Calculated properties

| Formula | Symmetry | System | Theory | Result | observed |
|---|---|---|---|---|---|
| Zn₃Bi₂ | P3̄m1, trigonal | - | DFT-LDA | volume per atom 22.4 Å3/atom | - |
| MgCd₅S₃Te₃ | P3m1, trigonal | - | HSE06 hybrid DFT | theoretical direct band gap 0.970 eV | - |
| antimony(III) fluoride | Ama2, orthorhombic | - | PBEsol+D3(BJ) | volume per atom 14.8 Å3/atom | volume 16.76 Å³/atom (diffraction) |
| CuPN2 | I-42d | -0.8% uniaxial strain along [001] | DFT (PBEsol) | theoretical direct band gap 1.996 eV | - |